First-principles data

Within TM, Ta₂Ir₅RuSi₄ (space group I4/mmm, No. 139) (remark: doubtful: it includes the strain energy of another functional's geometry) is found to have an E_form of -0.7 eV atom⁻¹.
Within r2SCAN, MgNiSn₂O₆ (space group R3, No. 146) is found to have an E_form of -1.9 eV atom⁻¹.
Within HSE06, Sr₂AlNbO₆ (space group C2/m, No. 12) (remark: doubtful: it includes the strain energy of another functional's geometry) is found to have an E_form of -3.1 eV atom⁻¹.
Within r2SCAN, M'-LuTaO₄ (space group P2/c, No. 13) (biaxially strained by -2% in the (100) plane) is found to have an a-axis lattice constant of 5.127 Å, a b of 5.314 Å, a c lattice constant of 5.146 Å, a ρ of 9.997 g/cm³, a nearest-neighbor distance averaged over all atoms of 1.965 Å and a d_min(Lu–first shell) of 2.241 Å. Experimentally, LuTaO4 (M'-type fergusonite, P2/a, P2/c) has a = 5.237, b = 5.424, c = 5.058 Å (ceramic, P2/a setting, powder XRD, on the paper's own axes). Experimentally, unstrained LuTaO4 (phase not stated) has a density of 9.75 g/cm³.
Within PET-OMat-S (machine-learned potential), oP10-FeB₄ (biaxially strained by +3% in the (001) plane) is found to have a ΔE vs. the undeformed cell of 20.54 meV per atom and an average in-plane stress (σxx + σyy)/2 (tensile > 0) of 13.29 GPa.
Within r2SCAN, Gd₃Fe₅O₁₂ garnet is found to have a magnetic moment per atom of 2.3 μB per atom. Measurements on it find a saturation moment per atom of 0.8 μB (garnet).
SbNbO₄ (space group C2/c, No. 15) was studied in r2SCAN, where its median energy of optical transitions equals 6.009 eV.
Ba₄SrPbN₂Bi₂ (space group Cmmm, No. 65) was studied in SOGGA, where its lowest ω_opt(Γ) (< 0 if imaginary) equals -152.6 cm-1.
Within mBEEF, NbMoO₅ (space group P4/nmm, No. 129) is found to have a DOS within ~0.4 eV of EF of 0.344 states/eV per atom.
Ca₆Sc₂O (space group Fm3̄m, No. 225) was studied in SevenNet-l3i5 (machine-learned potential), where its E_form equals -0.5 eV atom⁻¹.
Ge₆S₂SeTe₃ (space group Pmmm, No. 47) was studied in PBEsol, where its E_form equals -0.1 eV atom⁻¹.
Within PBEsol, tetragonal CrB (external pressure of 5 GPa) is found to have a DOS within ~0.2 eV of EF of 0.515 states/eV per atom.
Within Hartree-Fock, Pb₂MnZnO₂SeS (space group P3m1, No. 156) is found to have a magnetic moment per atom of 0.6 μB per atom.
Within PET-OMat-S (machine-learned potential), MnNbO₃ (space group R3̄c, No. 167) is found to have an elastic stiffness c44 of 27.65 GPa, a VRH Poisson's ratio of 0.428, a polycrystalline longitudinal sound velocity of 6.223 km/s, a transverse elastic wave velocity in the polycrystal of 2.209 km/s and an elastic Debye temperature θD of 325.2 K.
MgZn2SSe2 (space group Imm2) was studied in PBEsol, where its volume equals 22 Å³ per atom.
CaPdBN (space group P4/nmm, No. 129) was studied in HSE06 (remark: doubtful: it includes the strain energy of another functional's geometry), where its E_form equals -1.0 eV atom⁻¹.
Within PBEsol, CsScMnCl₆ (space group P312, No. 149) (remark: doubtful) is found to have a me* of 5.65 m₀.
Within HSEsol, LiYbSe₂ (space group R3̄m, No. 166) is found to have a me* of 0.38 m₀.
Cs₆O₂ClBr (space group Cmmm, No. 65) was studied in PBEsol, where its E_form equals -1.4 eV atom⁻¹.
TiSe₅ (space group Cmcm, No. 63) was studied in r2SCAN+D3(BJ), where its a-axis lattice constant equals 3.562 Å, its b equals 13.40 Å, its c lattice constant equals 12.13 Å, its ρ equals 5.076 g/cm³, its nearest-neighbor distance averaged over all atoms equals 2.491 Å and its d_min(Ti–first shell) equals 2.618 Å.
Within MACE-MPA-0+D3(BJ) (machine-learned potential), C₅FeO₅ (space group C2/c, No. 15) (external pressure of 8 GPa) is found to have a volume of 12 Å³ per atom. When C5FeO5 (C2/c) at ambient pressure is measured, the volume is 16.01 Å³/atom (diffraction).
bcc Nb was studied in GW (G0W0 from PBEsol), where its calculated band-gap energy equals 0.0 eV. When it is measured, the band gap is 0 eV (a metal, no gap).
Within PET-MAD-S 1.6 (machine-learned potential), In5AsSb4 (space group R3m) (+4.5% biaxial strain in the (0001) plane) is found to have a ΔE vs. the undeformed cell of 36.81 meV per atom and an average in-plane stress (σxx + σyy)/2 (tensile > 0) of 3.672 GPa.
Within r2SCAN, Cr₃C₂ (space group Cmcm, No. 63) (biaxially strained by +3% in the (001) plane) is found to have a volume of 9 Å³ per atom. Measurements on unstrained Cr3C2 (Pnma) find a volume of 9.02 Å³/atom (diffraction).